Simulation summary

According to DFT (PBEsol), In2Au3Pd3 (Pmmm) (under uniaxial strain of -0.5% in the [001] direction) has a reflectivity at 589 nm of 60.81 %, an index of refraction at 589 nm of 2.398, an imaginary refractive index (589 nm) of 3.596, an index of refraction at 193 nm of 1.514 and an imaginary refractive index (193 nm) of 1.797.
In the lab, unstrained CdSnAs2 (I-42d) shows a refractive index of 3.7 (experimental value quoted from a compilation). At the DFT (PBEsol) level, chalcopyrite cadmium tin arsenide (I-42d) (biaxial ε∥ = +0.75%, (110) plane) shows a reflectivity at 589 nm of 38.13 %, an index of refraction at 589 nm of 3.337, an imaginary refractive index (589 nm) of 1.663, an index of refraction at 193 nm of 1.028 and an imaginary refractive index (193 nm) of 2.283.
According to r2SCAN+rVV10, InB3N2P2 (Pmm2) (biaxial ε∥ = -1.5%, (010) plane) has a reflectivity at 589 nm of 31.94 %, an index of refraction at 589 nm of 3.115, an imaginary refractive index (589 nm) of 1.173, an index of refraction at 193 nm of 2.119 and an imaginary refractive index (193 nm) of 0.731.
According to DFT (PBEsol), Rh3Fe2Ge (P-3m1) (remark: doubtful: two programs disagree under PBEsol) has a reflectivity at 589 nm of 55.19 %, an index of refraction at 589 nm of 3.231, an imaginary refractive index (589 nm) of 3.308 and an imaginary refractive index (193 nm) of 1.801.
According to r2SCAN meta-GGA, Al5NAs2Sb2 (Cm) (pressurized to 2 GPa) has a reflectivity at 589 nm of 28.18 %, an index of refraction at 589 nm of 3.245, an imaginary refractive index (589 nm) of 0.229, an index of refraction at 193 nm of 1.473 and an imaginary refractive index (193 nm) of 2.471.
At the DFT (PBEsol) level, CeLi3Sb2 (P-3m1) (shear strain of +1.2% between the [11-20] and [1-100] directions) shows a reflectivity at 589 nm of 44.23 %, an index of refraction at 589 nm of 3.542, an imaginary refractive index (589 nm) of 2.185, an index of refraction at 193 nm of 0.901 and an imaginary refractive index (193 nm) of 2.261.
According to r2SCAN meta-GGA, W5Ta4Ti (P4/mmm) has a reflectivity at 589 nm of 47.93 % and an index of refraction at 193 nm of 1.515.
At the DFT-LDA level, Mo3Nb5 (P4/mmm) (pressurized to 20 GPa) shows a reflectivity at 589 nm of 62.18 %, an index of refraction at 589 nm of 3.638, an imaginary refractive index (589 nm) of 4.119, an index of refraction at 193 nm of 1.030 and an imaginary refractive index (193 nm) of 3.385.
According to DD-r2SCANH, SnSr2Br8 (C2/m) has a reflectivity at 589 nm of 9.950 %, an index of refraction at 589 nm of 1.922, an imaginary refractive index (589 nm) of 0.000, an index of refraction at 193 nm of 2.347 and an imaginary refractive index (193 nm) of 0.163.
According to DFT (PBEsol), TaRu (P4/mmm) (-1% biaxial strain in the (100) plane) has a reflectivity at 589 nm of 49.99 %, an index of refraction at 589 nm of 3.847, an imaginary refractive index (589 nm) of 2.697, an index of refraction at 193 nm of 1.296 and an imaginary refractive index (193 nm) of 2.947.
According to DFT (PBEsol), Sn3S (Pmm2) has a reflectivity at 589 nm of 60.91 %, an index of refraction at 589 nm of 3.198, an imaginary refractive index (589 nm) of 3.886, an index of refraction at 193 nm of 0.867 and an imaginary refractive index (193 nm) of 2.125.
At the MS0 level, Sc3GeN2 (P63/mmc) (at 6 GPa) shows a reflectivity at 589 nm of 50.49 %, an index of refraction at 589 nm of 2.241, an imaginary refractive index (589 nm) of 2.757, an index of refraction at 193 nm of 1.998 and an imaginary refractive index (193 nm) of 1.802.
At the DFT-LDA level, Hf2FeIn (P4/mmm) (remark: doubtful: it relaxed to a cell whose proportions differ from the given one's by over 8%) shows a reflectivity at 589 nm of 50.02 %, an index of refraction at 589 nm of 3.591, an imaginary refractive index (589 nm) of 2.768, an index of refraction at 193 nm of 1.517 and an imaginary refractive index (193 nm) of 2.260.
At the G0W0+BSE level, perovskite cadmium titanate (Pnma) shows a reflectivity at 589 nm of 19.44 % and an index of refraction at 589 nm of 2.578.
At the r2SCAN meta-GGA level, Ni3CoSiGe (P-6m2) shows a reflectivity at 589 nm of 50.80 %, an index of refraction at 589 nm of 2.313, an imaginary refractive index (589 nm) of 2.798, an index of refraction at 193 nm of 2.325 and an imaginary refractive index (193 nm) of 2.259.
At the LAK level, ordered TiP0.5Sb0.5 (P63/mmc) (+2% strain along the [11-20] axis, no transverse cell relaxation) shows a reflectivity at 589 nm of 42.89 %, an index of refraction at 589 nm of 3.379, an imaginary refractive index (589 nm) of 2.119, an index of refraction at 193 nm of 1.593 and an imaginary refractive index (193 nm) of 2.334.
At the r2SCAN+rVV10 level, corundum-type V2O3 (R-3c) (+1% biaxial strain in the (11-20) plane) shows a reflectivity at 589 nm of 13.09 %, an index of refraction at 589 nm of 1.755, an imaginary refractive index (589 nm) of 0.698, an index of refraction at 193 nm of 2.667 and an imaginary refractive index (193 nm) of 1.092.
According to r2SCAN meta-GGA, A15 Nb3Si (Pm-3n) (+2.4% biaxial strain in the (111) plane) has a reflectivity at 589 nm of 57.84 %, an index of refraction at 589 nm of 3.855, an imaginary refractive index (589 nm) of 3.606, an index of refraction at 193 nm of 1.917 and an imaginary refractive index (193 nm) of 2.489.
At the DFT (PBEsol) level, Al2NiSc (Cmcm) (+3.6% strain along the [100] axis, no transverse cell relaxation) shows a reflectivity at 589 nm of 55.40 %, an index of refraction at 589 nm of 2.939, an imaginary refractive index (589 nm) of 3.293, an index of refraction at 193 nm of 1.079 and an imaginary refractive index (193 nm) of 2.450.
According to MVS, Ba2RuCoO6 (Fm-3m) (remark: doubtful) has a reflectivity at 589 nm of 21.41 %, an index of refraction at 589 nm of 2.198, an imaginary refractive index (589 nm) of 0.980, an index of refraction at 193 nm of 1.367 and an imaginary refractive index (193 nm) of 0.506.
According to DFT (PBEsol), CrTa3Zr2 (R-3m) (under uniaxial strain of -1.2% in the [1-100] direction) has a reflectivity at 589 nm of 61.99 %, an index of refraction at 589 nm of 4.051, an imaginary refractive index (589 nm) of 4.138, an index of refraction at 193 nm of 1.399 and an imaginary refractive index (193 nm) of 2.730.
Experiment gives MnS2 (Pa-3) a refractive index of 2.634 (at 852 nm). At the r2SCAN+D3(BJ) level, manganese disulfide (MnS2) (Fmm2) shows a reflectivity at 589 nm of 29.44 %, an index of refraction at 589 nm of 2.840, an imaginary refractive index (589 nm) of 1.164, an index of refraction at 193 nm of 1.411 and an imaginary refractive index (193 nm) of 1.253.
According to HLE17, ZnIr3W2 (P4/mmm) has a reflectivity at 589 nm of 62.85 %, an index of refraction at 589 nm of 4.245, an imaginary refractive index (589 nm) of 4.266, an index of refraction at 193 nm of 1.252 and an imaginary refractive index (193 nm) of 2.540.
According to r2SCAN-L, Zr4B3C (Pm-3m) has a reflectivity at 589 nm of 47.24 %, an index of refraction at 589 nm of 2.134, an imaginary refractive index (589 nm) of 2.521, an index of refraction at 193 nm of 1.643 and an imaginary refractive index (193 nm) of 1.747.
At the DFT (PBEsol) level, VNiGe (P-6m2) (+1.5% shear strain between [0001] and [1-100]) shows a reflectivity at 589 nm of 48.49 %, an index of refraction at 589 nm of 3.652, an imaginary refractive index (589 nm) of 2.592, an index of refraction at 193 nm of 2.036 and an imaginary refractive index (193 nm) of 2.458.
At the DFT (PBEsol) level, GaNiCr4C2 (P-6m2) shows a reflectivity at 589 nm of 59.57 %, an index of refraction at 589 nm of 3.363, an index of refraction at 193 nm of 1.648 and an imaginary refractive index (193 nm) of 2.872.
According to r2SCAN meta-GGA, Ag5Zr (P4/mmm) has a reflectivity at 589 nm of 76.00 %, an index of refraction at 589 nm of 1.263, an imaginary refractive index (589 nm) of 3.990 and an imaginary refractive index (193 nm) of 1.519.
At the r2SCAN meta-GGA level, Mo4ZrHfO16 (C2) (remark: doubtful: two programs disagree under PBEsol) shows a reflectivity at 589 nm of 17.22 % and an imaginary refractive index (193 nm) of 1.182.
When CrSi2 (P6222) is measured, the refractive index is 2.732 (at 619.9 nm, polycrystalline film). According to DFT (PBEsol), chromium disilicide (CrSi2) (Fddd) (shear strain of +1.12% between the [010] and [100] directions) has a reflectivity at 589 nm of 47.73 %, an index of refraction at 589 nm of 4.022, an imaginary refractive index (589 nm) of 2.357, an index of refraction at 193 nm of 2.072 and an imaginary refractive index (193 nm) of 3.958.
At the r2SCAN+rVV10 level, Mg4GaSn5 (P4/mmm) (+3% uniaxial strain along [110]) shows a reflectivity at 589 nm of 73.93 %, an index of refraction at 589 nm of 2.423, an imaginary refractive index (589 nm) of 5.046, an index of refraction at 193 nm of 0.228 and an imaginary refractive index (193 nm) of 2.107.
At the WC level, MnRh (Pm-3m) shows a reflectivity at 589 nm of 55.36 %, an index of refraction at 589 nm of 3.258, an imaginary refractive index (589 nm) of 3.326, an index of refraction at 193 nm of 0.899 and an imaginary refractive index (193 nm) of 1.948.
At the OFR2 level, Sn2MoS2Se4 (P3m1) (pressurized to 6 GPa) shows a reflectivity at 589 nm of 34.69 %, an index of refraction at 589 nm of 3.684, an imaginary refractive index (589 nm) of 0.790, an index of refraction at 193 nm of 1.670 and an imaginary refractive index (193 nm) of 2.493.